{"compound": "trigonal CaMg2Bi2", "space_group": "P-3m1, No. 164", "system": "neutral interstitial H atom, 30-site supercell", "method": "DFT-PBEsol", "maximum host-atom displacement Δr_max [angstrom]": 0.325}
{"compound": "Al2InGa3As4N2", "space_group": "Cm", "method": "DFT-PBEsol", "density [g/cm³]": 5.211, "mean distance to the closest neighbouring atom [angstrom]": 2.129, "length of lattice vector a [angstrom]": 6.482, "b lattice parameter [angstrom]": 11.24, "c [angstrom]": 6.177, "conventional unit cell angle β [°]": 91.28}
{"compound": "zinc-blende AlSb", "method": "MACE-MPA-0 (machine-learned potential)", "cell volume per atom [A^3/atom]": 29.9, "experiment": "volume = 28.86 Å³/atom (diffraction)"}
{"compound": "FeNiB2", "system": "(010) film, about 9 Å thick (on the ordered crystal's own axes), with Co for the outermost Fe", "method": "DFT-PBEsol", "E_vac − E_F [eV]": 5.22}